Computed values

| Crystal | Space group | Case | observed | Theory | Result |
|---|---|---|---|---|---|
| Ta2W2Mo3P7 | P3m1 | Fe substituting for W (site 1 of 2), 1 in 8 | - | PBEsol+SOC | density of states within about 0.4 eV of the Fermi level 0.373 states/eV per atom; net spin moment of the cell 2.432 μB; largest spin moment on one atom 1.783 μB; largest orbital moment on one atom, in size 0.014 μB |
| baddeleyite (O2Zr) | - | tin dopant on a zirconium site, 1 of 8 replaced | undoped O2Zr (P21/c): band gap = 5.5 eV | DFT (r2SCAN) | theoretical widest gap near the Fermi level 3.970 eV; theoretical gap between filled and empty levels 3.970 eV |